DFT results

| Compound | Symmetry | Case | Functional | Mean atomic volume [Å³ per atom] | measured |
|---|---|---|---|---|---|
| delta-Al3Ni2 | P-3m1, #164 | - | LDA | 13.1 | - |
| SrCd | Pm-3m | - | PBE+SOC | 32.8 | volume 32.07 Å³/atom (diffraction) |
| Al | Fm-3m | at 12 GPa | PBEsol | 14.5 | Al (Fm-3m) at ambient pressure: volume 16.60 Å³/atom (diffraction) |
| 3C-SiC | F-43m, #216 | uniaxially strained by -1% along [110] | r²SCAN | 10.3 | unstrained SiC (F-43m): volume 10.35 Å³/atom (diffraction) |
| beta-cristobalite SiO2 | I-42d, #122 | (001) in-plane biaxial strain of -1% | PET-OMAD-S+D3(BJ) (machine-learned potential) | 14.2 | unstrained SiO2 (P3221): volume 12.55 Å³/atom (diffraction) |
| rock-salt SrO | Fm-3m, #225 | - | PBEsol | 16.9 | volume 17.18 Å³/atom (diffraction) |
| TlCl | Fm-3m, #225 | - | PET-OMat-S (machine-learned potential) | 34.7 | TlCl (Pm-3m): volume 29.68 Å³/atom (diffraction) |
| L12 ScAl3 | - | - | PBE+D2 | 17.2 | - |
| WIrGe2 | Fm-3m | - | r²SCAN | 14.6 | - |
| BaAlSiH | P3m1, #156 | - | LDA | 19.9 | - |
| half-Heusler TiNiSi | - | uniaxially strained by -1.2% along [001] | PET-OMat-S (machine-learned potential) | 14.4 | unstrained TiNiSi (Pnma): volume 13.19 Å³/atom (diffraction) |
| Si | - | - | SCC-DFTB (tight binding) | 20.3 | volume 20.02 Å³/atom (298 K, diffraction) |